MACE-MPA-0 (machine-learned potential) predicts that InBP2 (space group R3m) has a modulus of rigidity (Hill average) of 22.46 GPa, a Young's modulus E in the Hill approximation of 61.02 GPa, an elastic stiffness coefficient c11 of 84.30 GPa, an elastic stiffness coefficient c12 of 42.13 GPa, an elastic stiffness coefficient c13 of 76.16 GPa and an elastic stiffness coefficient c33 of 180.0 GPa.
DFT-PBE gives MgZnHf2O6 (space group R3) a modulus of rigidity (Hill average) of 83.75 GPa, a Young's modulus E in the Hill approximation of 214.5 GPa, a highest Gamma-point phonon wavenumber of the calculated cell of 741.4 cm^-1, a formation energy referenced to the R3c phases of ZnHfO3 and MgHfO3 of 0.256 meV/atom, a Hill-averaged Poisson ratio of 0.281 and a polycrystalline longitudinal sound velocity of 5.976 km s⁻¹.
PET-MAD-S 1.6 (machine-learned potential) gives Li5Zn (space group P-62m) a modulus of rigidity (Hill average) of 10.27 GPa, a Young's modulus E in the Hill approximation of 26.50 GPa, a highest Gamma-point phonon wavenumber of the calculated cell of 368.8 cm^-1, a Hill-averaged Poisson ratio of 0.290, a polycrystalline longitudinal sound velocity of 4.684 km s⁻¹ and a polycrystalline transverse sound velocity of 2.549 km s⁻¹.
DFT-PBEsol gives rock salt tin telluride (remark: doubtful) a modulus of rigidity (Hill average) of 31.57 GPa, a Young's modulus E in the Hill approximation of 77.58 GPa, an elastic stiffness coefficient c11 of 139.8 GPa, an elastic stiffness coefficient c12 of 1.56 GPa, an elastic stiffness coefficient c44 of 17.52 GPa and a Hill-averaged Poisson ratio of 0.229. Experiment gives SnTe (Fm-3m) a shear modulus of 20.8 GPa (isotropic average of measured elastic constants), a Young's modulus of 51.2 GPa (ultrasonic pulse echo), a C11 of 109.3 GPa (298 K), a C12 of 7.5 GPa (298 K), a C44 of 11.72 GPa (298 K) and a Poisson's ratio of 0.3 (ultrasonic pulse echo).